formula; symmetry; functional; energy of formation [eV/atom]; experiment
PrBr2; R3m; r2SCAN+rVV10; -1.98; -
potassium erbium copper sulfide KEr₂CuS₄; Cmcm; r²SCAN; -1.93; -
protactinium bromide PaBr₅; P2₁/c; r2SCAN+rVV10; -1.56; formation enthalpy -864.9 kJ/mol, or -1.494 eV/atom (298 K, solution calorimetry)
ordered Hf₀.₅Zr₀.₅Ni₂; F4̄3m; r²SCAN; -0.42; -
barium manganese zirconium sulfide Ba₂MnZrS₅; Cmc2₁; r2SCAN+rVV10; -1.98; -
Tc₂O₅F₄; P2₁/c; r2SCAN+rVV10; -1.78; -
La2Pt4As3P; P-4m2; r²SCAN; -1.05; -
potassium sodium mercury sulfide KNaHgS₂; Cmme; r2SCAN+rVV10; -0.93; -